Computed values

## V3Cu (Cmmm), at 5 GPa
HSEsol results
remark: without LO-TO splitting
top optical phonon: 276 cm-1

## YLiTe2 (P-3m1, No. 164)
DFT-PBEsol results
remark: without LO-TO splitting
top optical phonon: 297 cm-1

## SnPtCd (F-43m, No. 216)
DFT (LDA) results
remark: without LO-TO splitting
top optical phonon: 149 cm-1

## L12 Fe3Ga (Pm-3m), +1.5% shear strain between [001] and [110]
DFT-PBEsol results
remark: without LO-TO splitting
top optical phonon: 302 cm-1

## ordered Sc0.5Al0.5N (P4mm, No. 99)
DFT (r2SCAN) results
remark: without LO-TO splitting
top optical phonon: 852 cm-1

## GaSrN (P4/nmm, No. 129), -3% uniaxial strain along [100], other dimensions held
DFT (r2SCAN) results
remark: without LO-TO splitting
top optical phonon: 701 cm-1

## A-type lanthanum sesquioxide
PBEsol+D3(BJ) results
remark: without LO-TO splitting
top optical phonon: 448 cm-1
measured: highest zone-centre phonon 408 cm⁻¹ (single crystal, Raman spectroscopy)

## ordered Hf0.5Ti0.5Ge2 (Amm2, No. 38), -2.4% biaxial strain in the (001) plane
PET-OMat-S (machine-learned potential) results
remark: without LO-TO splitting
top optical phonon: 268 cm-1

## Al4Rh (R-3m, No. 166)
SevenNet-l3i5 (machine-learned potential) results
remark: without LO-TO splitting
top optical phonon: 330 cm-1

## PdV (Pmma, No. 51), +1.5% uniaxial strain along [100], other dimensions held
DFT-PBEsol results
remark: without LO-TO splitting
top optical phonon: 240 cm-1

## MgLiN3O6 (R3m, No. 160)
SevenNet-0 (machine-learned potential) results
remark: without LO-TO splitting
top optical phonon: 1366 cm-1

## Rh4SiP (R-3m, No. 166)
hybrid DFT (HSE06) results
remark: without LO-TO splitting
top optical phonon: 387 cm-1

## Al2Ga2BAs5 (R3m, No. 160)
DFT (r2SCAN) results
remark: without LO-TO splitting
top optical phonon: 641 cm-1

## In2CoSc3 (P4/mmm, No. 123), +1.2% biaxial strain in the (110) plane
DFT (r2SCAN) results
remark: without LO-TO splitting
top optical phonon: 261 cm-1

## BeHgCd2S4 (R3m), on the lattice of BeHgZn2S4
DFT-PBEsol results
remark: without LO-TO splitting
top optical phonon: 672 cm-1

## TeSe3O (P1, No. 1), +2% biaxial strain in the (010) plane
DFT-PBEsol results
remark: without LO-TO splitting
top optical phonon: 561 cm-1